Relaxed structures from a DFT study of interstitial Si in BN (F-43m)

They can include metastable forms, forms that only their symmetry keeps from distorting, and reference structures, such as a clean host or a free molecule. Many lattices were held, and may come from another functional.

A supercell with the defect (32 B, 32 N and 1 Si atoms, charge +2), relaxed in r2SCAN:
65
Lattice="0 7.2267 0 -7.2267 0 0 0 0 7.2267" pbc="T T T"
B -3.568 0.006 0.03
B -1.809 1.804 0.004
B -5.414 1.852 0.03
B -3.616 3.611 0.004
B -0.035 0.065 0.117
B 0.001 3.551 0.092
B -5.355 5.385 0.117
B -1.869 5.42 0.092
N -6.317 0.942 0.925
N -2.702 0.91 0.908
N -4.509 2.718 0.908
N -0.907 2.677 0.926
N -6.304 4.489 0.95
N -2.743 4.513 0.926
N -4.478 6.33 0.925
N -0.931 6.343 0.95
B -5.398 0.022 1.797
B -1.824 0.023 1.815
B -3.606 1.814 1.808
B -0.002 1.815 1.806
B -5.397 3.596 1.815
B -1.823 3.597 1.8
B -3.605 5.417 1.806
B -0.001 5.418 1.807
N -4.509 0.911 2.711
N -0.918 0.945 2.676
N -6.315 2.689 2.682
N -2.71 2.71 2.715
N -4.474 4.502 2.676
N -0.918 4.502 2.674
N -6.303 6.343 2.665
N -2.731 6.331 2.682
B -0.028 0.062 3.49
B -0.003 3.56 3.526
B -5.357 5.392 3.49
B -1.86 5.417 3.527
B -3.587 0.012 3.581
B -5.408 1.833 3.581
B -1.811 1.825 3.61
B -3.595 3.609 3.61
N -6.247 4.462 4.304
N -0.958 6.399 4.304
N -2.706 0.91 4.517
N -6.396 0.957 4.451
N -4.51 2.714 4.517
N -0.9 2.738 4.521
N -2.682 4.52 4.521
N -4.463 6.251 4.451
B -0.023 5.396 4.7
B -1.803 0.007 5.401
B -3.579 1.84 5.419
B -0.03 1.845 5.421
B -5.413 3.617 5.401
B -1.807 3.613 5.442
B -3.575 5.389 5.421
Si -5.429 7.217 5.439
B -0.042 5.378 6.127
N -0.893 0.895 6.32
N -6.331 2.73 6.319
N -2.702 2.718 6.324
N -4.525 4.527 6.32
N -2.69 6.316 6.319
N -4.451 0.969 6.387
N -0.987 4.433 6.543
N -6.321 6.325 6.604

A supercell with the defect (108 B, 108 N and 1 Si atoms, charge +2), relaxed in r2SCAN:
217
Lattice="0 10.84 0 -10.84 0 0 0 0 10.84" pbc="T T T"
B -3.614 0.006 0.006
B -5.409 1.813 0.004
B -1.82 1.815 0.01
B -9.036 1.855 0.048
B -7.221 3.625 0.004
B -3.616 3.614 0.003
B -0.006 3.622 0.007
B -9.028 5.419 0.006
B -5.419 5.417 0.003
B -1.813 5.406 0.014
B -7.218 7.213 0.01
B -3.627 7.22 0.014
B -5.412 9.027 0.007
B -7.179 10.837 0.048
B -0.043 0.063 0.139
B -0.001 7.15 0.114
B -8.97 8.99 0.139
B -1.883 9.032 0.114
N -6.306 0.908 0.918
N -2.715 0.907 0.909
N -8.126 2.728 0.918
N -4.516 2.712 0.904
N -0.907 2.714 0.906
N -9.936 4.517 0.906
N -6.321 4.517 0.904
N -2.716 4.512 0.906
N -8.126 6.318 0.909
N -4.521 6.318 0.906
N -6.32 8.126 0.906
N -4.516 9.937 0.906
N -9.938 0.941 0.953
N -0.909 6.279 0.957
N -9.922 8.098 0.973
N -2.754 8.124 0.957
N -8.093 9.936 0.953
N -0.936 9.951 0.973
B -9.021 0.012 1.842
B -5.408 0.004 1.817
B -1.834 0.016 1.848
B -7.217 1.816 1.817
B -3.619 1.814 1.811
B -0.007 1.837 1.837
B -9.029 3.626 1.817
B -5.418 3.615 1.808
B -1.814 3.613 1.811
B -7.219 5.415 1.811
B -3.619 5.414 1.81
B -0.002 5.393 1.835
B -9.017 7.2 1.848
B -5.42 7.219 1.811
B -1.823 7.21 1.839
B -7.197 9.026 1.837
B -3.64 9.031 1.835
B -0.005 9.028 1.857
N -8.12 0.913 2.717
N -4.517 0.908 2.712
N -0.912 0.919 2.724
N -9.936 2.725 2.718
N -6.32 2.714 2.712
N -2.716 2.714 2.71
N -8.125 4.517 2.712
N -4.519 4.515 2.711
N -0.907 4.504 2.718
N -9.932 6.305 2.726
N -6.319 6.318 2.71
N -2.721 6.313 2.719
N -8.115 8.122 2.724
N -4.529 8.126 2.718
N -0.911 8.122 2.725
N -9.933 9.941 2.722
N -6.309 9.938 2.718
N -2.729 9.941 2.726
B -7.212 0.006 3.611
B -3.625 0.007 3.615
B -0.003 0.013 3.613
B -9.027 1.822 3.611
B -5.417 1.813 3.613
B -1.817 1.821 3.615
B -7.22 3.616 3.613
B -3.617 3.615 3.614
B -0.002 3.617 3.614
B -9.026 5.408 3.615
B -5.418 5.416 3.614
B -1.815 5.408 3.614
B -7.212 7.217 3.615
B -3.625 7.219 3.614
B -0.002 7.211 3.614
B -9.02 9.03 3.613
B -5.417 9.031 3.614
B -1.822 9.032 3.614
N -9.932 0.919 4.502
N -6.318 0.909 4.515
N -2.724 0.914 4.507
N -8.124 2.715 4.516
N -4.518 2.713 4.517
N -0.908 2.726 4.508
N -9.935 4.508 4.509
N -6.32 4.515 4.517
N -2.715 4.515 4.519
N -8.12 6.31 4.507
N -4.518 6.318 4.519
N -0.909 6.309 4.506
N -9.932 8.122 4.502
N -6.307 8.125 4.508
N -2.724 8.124 4.506
N -8.114 9.941 4.502
N -4.525 9.939 4.509
N -0.912 9.941 4.502
B -9.017 0.016 5.378
B -5.412 0.006 5.41
B -1.829 0.015 5.382
B -7.215 1.818 5.41
B -3.619 1.815 5.417
B -0.004 1.838 5.385
B -9.028 3.621 5.41
B -5.417 3.616 5.418
B -1.813 3.619 5.418
B -7.218 5.414 5.417
B -3.618 5.416 5.419
B -0.002 5.397 5.396
B -9.019 7.205 5.382
B -5.414 7.22 5.418
B -1.825 7.209 5.389
B -7.196 9.029 5.385
B -3.636 9.031 5.396
B -0.004 9.029 5.371
N -8.125 0.909 6.313
N -4.518 0.909 6.322
N -0.922 0.947 6.257
N -9.936 2.727 6.309
N -6.32 2.713 6.324
N -2.716 2.717 6.322
N -8.125 4.515 6.322
N -4.517 4.517 6.325
N -0.907 4.518 6.323
N -9.934 6.286 6.278
N -6.316 6.317 6.322
N -2.712 6.321 6.321
N -8.086 8.112 6.257
N -4.515 8.127 6.323
N -0.919 8.114 6.269
N -6.307 9.938 6.309
N -2.747 9.94 6.278
N -9.921 9.952 6.257
B -0.033 0.062 7.078
B -0.008 7.161 7.122
B -8.972 9 7.078
B -1.873 9.026 7.122
B -7.188 0.01 7.184
B -3.624 0.003 7.215
B -9.023 1.846 7.184
B -5.413 1.816 7.221
B -1.819 1.824 7.211
B -7.218 3.62 7.221
B -3.616 3.619 7.225
B -0.003 3.625 7.222
B -9.03 5.409 7.215
B -5.415 5.418 7.225
B -1.814 5.421 7.224
B -7.209 7.215 7.211
B -3.613 7.219 7.224
B -5.409 9.03 7.222
N -9.863 8.074 7.904
N -0.959 10.011 7.904
N -6.322 0.904 8.13
N -2.709 0.904 8.123
N -10.014 0.952 8.055
N -8.13 2.712 8.13
N -4.515 2.713 8.13
N -0.917 2.723 8.129
N -9.937 4.521 8.13
N -6.321 4.519 8.13
N -2.711 4.523 8.132
N -8.129 6.324 8.123
N -4.511 6.322 8.132
N -0.893 6.34 8.131
N -6.31 8.116 8.129
N -2.694 8.14 8.131
N -8.082 9.859 8.055
N -4.512 9.936 8.13
B -0.032 9.002 8.31
B -5.411 0 9.033
B -1.815 0.006 9.016
B -7.19 1.844 9.032
B -3.615 1.812 9.031
B -0.038 1.844 9.035
B -9.033 3.623 9.033
B -5.411 3.622 9.033
B -1.816 3.624 9.034
B -7.222 5.419 9.031
B -3.616 5.417 9.037
B -0.002 5.423 9.035
B -9.028 7.218 9.016
B -5.409 7.217 9.034
B -7.19 8.995 9.035
B -3.61 9.031 9.035
B -1.822 7.212 9.057
Si -9.045 10.829 9.051
B -0.055 8.979 9.744
N -4.513 0.902 9.936
N -0.896 0.89 9.941
N -9.939 2.712 9.938
N -6.311 2.723 9.937
N -2.711 2.71 9.937
N -8.131 4.52 9.936
N -4.515 4.518 9.937
N -0.905 4.521 9.939
N -9.949 6.339 9.94
N -6.323 6.323 9.937
N -2.716 6.317 9.946
N -8.143 8.137 9.941
N -4.512 8.128 9.939
N -6.321 9.934 9.938
N -2.694 9.925 9.94
N -8.07 0.963 10.011
N -0.996 8.037 10.175
N -9.942 9.931 10.224

A supercell with the defect (32 B, 32 N and 1 Si atoms, charge +2), relaxed in HSE06 with r2SCAN's correction to the forces for the k-mesh:
65
Lattice="0 7.1949 0 -7.1949 0 0 0 0 7.1949" pbc="T T T"
B -3.555 0.003 0.03
B -5.393 1.842 0.03
B -1.803 1.794 0.004
B -3.602 3.594 0.004
B -0.038 0.062 0.117
B -0.001 3.533 0.093
B -5.334 5.358 0.116
B -1.863 5.395 0.093
N -6.292 0.934 0.923
N -2.694 0.903 0.907
N -4.493 2.703 0.907
N -0.907 2.661 0.926
N -6.281 4.466 0.948
N -2.735 4.489 0.926
N -4.462 6.299 0.923
N -0.93 6.31 0.948
B -5.376 0.02 1.789
B -1.818 0.021 1.808
B -3.592 1.804 1.8
B -0.004 1.805 1.798
B -5.375 3.578 1.808
B -1.817 3.579 1.793
B -3.591 5.392 1.798
B -0.003 5.393 1.8
N -4.493 0.903 2.701
N -0.918 0.938 2.666
N -6.291 2.674 2.672
N -2.702 2.694 2.705
N -4.458 4.478 2.666
N -0.917 4.48 2.667
N -6.28 6.311 2.657
N -2.722 6.3 2.672
B -0.029 0.061 3.475
B -0.005 3.542 3.513
B -5.335 5.367 3.475
B -1.854 5.391 3.513
B -3.573 0.01 3.566
B -5.386 1.824 3.566
B -1.804 1.815 3.595
B -3.581 3.592 3.595
N -6.219 4.437 4.289
N -0.959 6.372 4.289
N -6.373 0.952 4.431
N -4.444 6.218 4.431
N -2.698 0.902 4.499
N -4.494 2.698 4.499
N -0.9 2.723 4.504
N -2.673 4.496 4.504
B -0.027 5.369 4.675
B -1.796 0.004 5.377
B -3.566 1.83 5.395
B -0.032 1.835 5.397
B -5.392 3.6 5.377
B -1.801 3.595 5.42
B -3.561 5.364 5.397
Si -5.408 7.183 5.415
B -0.048 5.348 6.104
N -0.893 0.888 6.295
N -6.307 2.714 6.293
N -2.694 2.702 6.299
N -4.508 4.504 6.295
N -2.682 6.284 6.293
N -4.433 0.963 6.363
N -0.992 4.405 6.518
N -6.299 6.292 6.578

A supercell with the defect (32 B, 32 N and 1 Si atoms, charge +2), relaxed in PBEsol with r2SCAN's correction to the forces for the k-mesh:
65
Lattice="0 7.2134 0 -7.2134 0 0 0 0 7.2134" pbc="T T T"
B -3.564 0.004 0.031
B -5.406 1.846 0.031
B -1.807 1.801 0.001
B -3.609 3.603 0.001
B -0.037 0.069 0.128
B -7.21 3.547 0.083
B -5.341 5.373 0.128
B -1.864 5.414 0.083
N -6.308 0.941 0.932
N -2.7 0.906 0.909
N -4.504 2.71 0.909
N -0.91 2.673 0.922
N -2.737 4.5 0.922
N -4.469 6.316 0.932
N -6.298 4.476 0.951
N -0.934 6.326 0.951
B -5.39 0.021 1.797
B -1.826 0.02 1.812
B -3.601 1.809 1.804
B -0.005 1.811 1.803
B -5.39 3.584 1.812
B -1.822 3.588 1.794
B -3.599 5.405 1.803
B -0.006 5.404 1.805
N -4.505 0.905 2.711
N -0.924 0.937 2.673
N -6.309 2.677 2.678
N -2.71 2.7 2.71
N -4.473 4.486 2.673
N -0.922 4.488 2.671
N -6.299 6.324 2.667
N -2.733 6.314 2.678
B -0.032 0.056 3.488
B -0.009 3.546 3.519
B -5.354 5.378 3.488
B -1.864 5.401 3.519
B -3.584 0.009 3.576
B -5.401 1.826 3.576
B -1.812 1.817 3.604
B -3.593 3.598 3.604
N -6.246 4.43 4.302
N -0.98 6.377 4.302
N -6.396 0.952 4.442
N -4.458 6.228 4.442
N -2.707 0.903 4.511
N -4.507 2.703 4.511
N -0.906 2.725 4.512
N -2.685 4.504 4.512
B -0.014 5.396 4.686
B -1.803 0.002 5.392
B -3.574 1.836 5.409
B -0.034 1.837 5.411
B -5.408 3.607 5.392
B -1.802 3.608 5.422
B -3.573 5.376 5.411
Si -5.424 7.199 5.434
B -0.013 5.397 6.124
N -0.895 0.887 6.312
N -6.323 2.717 6.308
N -2.697 2.713 6.312
N -4.523 4.515 6.312
N -2.693 6.301 6.309
N -4.44 0.97 6.381
N -0.978 4.433 6.507
N -6.297 6.327 6.631
